Simulation summary

intermetallic VPd2Cu [#123] was studied in vdW-DF3-opt1, where its atomic volume equals 13.5 Å³ per atom.
Within MACE-MPA-0 (machine-learned potential), intermetallic Ca3Zn2Ga [#164] is found to have an atomic volume of 24.9 Å³ per atom.
BrCsF [#139] was studied in GGA-PBEsol, where its atomic volume equals 29.9 Å³ per atom.
Within GGA-PBEsol, S2SeY4 [#166] is found to have an atomic volume of 23.2 Å³ per atom.
Within optB88-vdW, intermetallic Ta5NbIn2 [#139] is found to have an atomic volume of 19.1 Å³ per atom.
Within HSE, Li2MgSSiTe3 [#8] is found to have an atomic volume of 27.2 Å³ per atom.
Within PET-OMat-S (machine-learned potential), Cd2Hg3S2Se2Te [#6] is found to have an atomic volume of 30.1 Å³ per atom.
Within r2SCAN+rVV10, intermetallic Ti3Cu2Pb3 [#189] is found to have an atomic volume of 18.6 Å³ per atom.
Within SevenNet-0 (machine-learned potential), Ti2Pd5 [C2/c] is found to have an atomic volume of 15.5 Å³ per atom.
intermetallic SrPtSn3 [#42] was studied in SevenNet-0 (machine-learned potential), where its atomic volume equals 26.9 Å³ per atom.
Within GGA-PBEsol, intermetallic SrZnCdGa2 [#5] is found to have an atomic volume of 21.1 Å³ per atom.
Within r²SCAN, Al2As3In3P2 [#44] is found to have an atomic volume of 25.0 Å³ per atom.
Within GGA-PBEsol, CsF4Sb [#5] is found to have an atomic volume of 21.7 Å³ per atom. Experiment gives CsF4Sb (Pbam) a volume of 20.03 Å³/atom (diffraction).
Within r²SCAN, Ti2Ni3Cu3 [R32] is found to have an atomic volume of 12.2 Å³ per atom.
Within GGA-PBEsol, AlGaP2S6Se2 [#1] is found to have an atomic volume of 22.8 Å³ per atom.
Within r²SCAN, B20 NiSi [#198] is found to have an atomic volume of 11.1 Å³ per atom. In experiments on NiSi (Pnma), the volume is 12.09 Å³/atom (diffraction).
intermetallic Ta14MoW [#65] was studied in GGA-PBEsol, where its atomic volume equals 17.4 Å³ per atom.
Within MACE-MPA-0 (machine-learned potential), intermetallic Pt5Cu4 [#139] is found to have an atomic volume of 14.1 Å³ per atom.
Within GGA-PBEsol, the tantalum molybdenum carbide Ta3Mo3C4 [#99] is found to have an atomic volume of 12.0 Å³ per atom.
Within r²SCAN, the scandium molybdenum arsenide Sc6MoAs2 [#189] is found to have an atomic volume of 20.6 Å³ per atom.
the strontium chromium rhenium oxide Sr2CrReO6 [#225] was studied in MACE-MPA-0 (machine-learned potential), where its atomic volume equals 12.4 Å³ per atom.
Within GGA-PBEsol, AgHg2InSSe3 [#8] is found to have an atomic volume of 27.2 Å³ per atom.
Within r²SCAN, Br2HfI4Tl2 [#12] is found to have an atomic volume of 38.4 Å³ per atom.
the potassium rubidium silver oxide K2RbAg3O6 [#10] was studied in GGA-PBEsol, where its atomic volume equals 16.1 Å³ per atom.
Within r²SCAN, the calcium hafnium nitride CaHf3N [#166] is found to have an atomic volume of 19.2 Å³ per atom.
SbSe2 [C2/m] was studied in PET-OMat-S+D3(BJ) (machine-learned potential), where its atomic volume equals 26.1 Å³ per atom.
intermetallic Y3IrNi2Al3 [#189] was studied in r2SCAN+rVV10, where its atomic volume equals 18.4 Å³ per atom.
the cadmium mercury sulfide CdHgS2 [#122] was studied in PET-OMat-S (machine-learned potential), where its atomic volume equals 26.6 Å³ per atom.
Within rVV10, SSn2Te3 [#42] is found to have an atomic volume of 34.8 Å³ per atom.
Within r²SCAN, intermetallic Ni6AgCu [#2] is found to have an atomic volume of 11.4 Å³ per atom.
Cd2Na2Rb2Se3Te [#6] was studied in GGA-PBEsol, where its atomic volume equals 30.8 Å³ per atom.
CsHg2Se2Te2Tl [#5] was studied in LAK, where its atomic volume equals 41.1 Å³ per atom.